Simulation summary

rhombohedral graphite (C), free-standing 2D crystal, 1 ML
functional: vdW-DF-C09
remark: doubtful
workfunction: 4.5 eV
lab value: C (graphene monolayer, P63/mmc): work function 4.4 eV (monolayer, UPS)